At the Tersoff (force field) level, hexagonal zinc oxide (space group P63mc) (remark: without LO-TO splitting) shows a highest optical phonon frequency at Γ of 662 cm^-1. At the DFT-PBEsol level, PbMoF6 (space group R-3) (remark: without LO-TO splitting) shows a highest optical phonon frequency at Γ of 601 cm^-1. At the DFT-r2SCAN level, rhombohedral Bi1 Na1 O6 Sc2 (space group R3) (at 16 gigapascals) (remark: without LO-TO splitting) shows a highest optical phonon frequency at Γ of 720 cm^-1. According to DFT-HSE06, tetragonal Mg1 N1 Sc1 Zr2 (space group P4/mmm) (+2.4% (001) biaxial strain) (remark: without LO-TO splitting) has a highest optical phonon frequency at Γ of 541 cm^-1. According to DFT-r2SCAN, In4AsP2Te (space group Cmmm) (remark: without LO-TO splitting) has a highest optical phonon frequency at Γ of 201 cm^-1. At the DFT-HSE06 level, orthorhombic Cu1 Sb2 Sn1 (space group Cmmm) (remark: without LO-TO splitting) shows a highest optical phonon frequency at Γ of 193 cm^-1. At the DFT-r2SCAN level, orthorhombic nickel monosilicide (space group Pmmn) (+1.12% [001]/[010] shear strain) (remark: without LO-TO splitting) shows a highest optical phonon frequency at Γ of 422 cm^-1. As measured, NiSi (Pnma) has a highest zone-centre phonon of 398 cm⁻¹ (film, Raman scattering at room temperature). At the DFT-HSE06 level, CsAuMgTe2 (space group Cmme) (-1.5% biaxial strain in the (010) plane) (remark: without LO-TO splitting) shows a highest optical phonon frequency at Γ of 285 cm^-1. At the DFT-HSE06 level, rhombohedral ordered K0.2Na0.8I (space group R-3m) (remark: without LO-TO splitting) shows a highest optical phonon frequency at Γ of 163 cm^-1. At the rev-vdW-DF2 level, VSn2S3Se3 (space group R3) (+2.4% biaxial strain in the (0001) plane) (remark: without LO-TO splitting) shows a highest optical phonon frequency at Γ of 357 cm^-1. According to DFT-PBEsol, trigonal ordered Sn0.375Ge0.25Si0.375 (space group P3m1) (remark: without LO-TO splitting) has a highest optical phonon frequency at Γ of 363 cm^-1. At the DFT-PBEsol level, MgZn5O6 (space group C222) (remark: without LO-TO splitting) shows a highest optical phonon frequency at Γ of 565 cm^-1. According to DFT-PBEsol, tetragonal ordered Hg0.2Zn0.8Te (space group I-4m2) (remark: without LO-TO splitting) has a highest optical phonon frequency at Γ of 194 cm^-1. At the DFT-r2SCAN level, orthorhombic Mo1 Pt3 (space group Pmmn) (remark: without LO-TO splitting) shows a highest optical phonon frequency at Γ of 195 cm^-1. At the rVV10 level, trigonal Nb1 S2 Se6 W3 (space group P3m1) (remark: without LO-TO splitting) shows a highest optical phonon frequency at Γ of 385 cm^-1. At the optB88-vdW level, SrTe (space group P63/mmc) (at 3 GPa) (remark: without LO-TO splitting) shows a highest optical phonon frequency at Γ of 181 cm^-1. According to DFT-HSE06, Sr4Au4As3P (space group Imm2) (-1% biaxial strain in the (001) plane) (remark: without LO-TO splitting) has a highest optical phonon frequency at Γ of 306 cm^-1. According to DFT-PBEsol, zircon-type LuVO4 (space group I41/amd) (+2% uniaxial strain along [110], other dimensions held) (remark: without LO-TO splitting) has a highest optical phonon frequency at Γ of 890 cm^-1. When unstrained LuVO4 (I41/amd) is measured, the highest zone-centre phonon is 901 cm⁻¹ (Raman). At the DFT-HSE06 level, orthorhombic Ni1 Ru1 Sr1 (space group Imma) (remark: without LO-TO splitting) shows a highest optical phonon frequency at Γ of 219 cm^-1. According to PET-OMat-S (machine-learned potential), cubic Nb4 Rh4 Sb1 Sn3 (space group P-43m) (+1% biaxial strain parallel to (111), zero out-of-plane strain) (remark: without LO-TO splitting) has a highest optical phonon frequency at Γ of 216 cm^-1. At the DFT-HSE06 level, rhombohedral ordered In0.6Al0.4P0.6As0.4 (space group R3m) (at 3 gigapascals) (remark: without LO-TO splitting) shows a highest optical phonon frequency at Γ of 460 cm^-1. At the DFT-PBEsol level, cubic C1 Ta1 Ti3 (space group Pm-3m) (remark: without LO-TO splitting) shows a highest optical phonon frequency at Γ of 621 cm^-1. At the EAM (force field) level, dhcp gold (remark: without LO-TO splitting) shows a highest optical phonon frequency at Γ of 114 cm^-1. At the DFT-PBEsol level, cubic titanium diselenide (space group Fd-3m) (at the lattice parameters of TiS2) (remark: without LO-TO splitting) shows a highest optical phonon frequency at Γ of 341 cm^-1. At the rev-vdW-DF2 level, 3R-WS2 (space group R3m) (+1.5% biaxial strain in the (0001) plane) (remark: without LO-TO splitting) shows a highest optical phonon frequency at Γ of 417 cm^-1. Experiment gives unstrained WS2 (P63/mmc) a highest zone-centre phonon of 438.3 cm⁻¹ (powder, 300 K, infrared reflectance). At the SevenNet-0 (machine-learned potential) level, rhombohedral Ge1 Mo1 O2 (space group R-3m) (uniaxial [11-20] strain of -2%) (remark: without LO-TO splitting) shows a highest optical phonon frequency at Γ of 591 cm^-1. According to DFT-PBEsol, tetragonal Cu1 Ge2 Pd1 Sc1 (space group I-4m2) (remark: without LO-TO splitting) has a highest optical phonon frequency at Γ of 307 cm^-1. At the DFT-PBEsol level, Li2HgSnSeTe3 (space group Cm) (remark: without LO-TO splitting) shows a highest optical phonon frequency at Γ of 371 cm^-1. According to DFT-r2SCAN, orthorhombic ordered Cd0.25Zn0.75S (space group Amm2) (+1.6% (001) biaxial strain) (remark: without LO-TO splitting) has a highest optical phonon frequency at Γ of 328 cm^-1. At the DFT-PBEsol level, tetragonal ordered Ge0.25Si0.75C (space group P-4m2) (uniaxial [001] strain of -3%) (remark: without LO-TO splitting) shows a highest optical phonon frequency at Γ of 891 cm^-1. At the PET-MAD-S 1.6 (machine-learned potential) level, rhombohedral ordered Hg0.2Cd0.8S0.2Te0.8 (space group R3m) (at the lattice parameters of HgZn4STe4) (remark: without LO-TO splitting) shows a highest optical phonon frequency at Γ of 314 cm^-1. According to DFT (LDA), tetragonal ordered Cs0.5Na0.5MgAs (space group P4mm) (remark: without LO-TO splitting) has a highest optical phonon frequency at Γ of 303 cm^-1.